Simulation summary

## L12 Fe$_3$Pt, Ni$_{\mathrm{Pt}}$, 1 in 8
BEEF-vdW results
density of states within about 0.4 eV of the Fermi level: 1.091 states/eV per atom
spin polarisation near the Fermi level: -59.75 %
net spin moment of the cell: 68.25 μB
largest spin moment on one atom: 2.756 μB

## hexagonal LaBr3 (P63/m), (0001) surface, 20.0 Å film
sX-LDA results
calculated band gap: 4.26 eV
expt.: bulk LaBr3 (P63/m): optical gap = 5.4 eV (10 K, synchrotron luminescence excitation spectra)

## Mg$_2$Ge$_2$Se$_2$STe$_3$ (Cm)
MACE-MPA-0 (machine-learned potential) results
remark: doubtful: the cell and its end members may not have kept one structure
energy of mixing from Mg2Ge2Se3Te3 and Mg2Ge2S3Te3 in the Cm structure: 6.789 meV/atom

## AsP (P3m1), two-dimensional (2D) nanosheet, 2 layers
r²SCAN results
calculated smallest direct gap: 1.809 eV
expt.: bulk P0.5As0.5 (alloy, Cmce): band gap = 0.26 eV (absorption edge from polarised infrared reflection)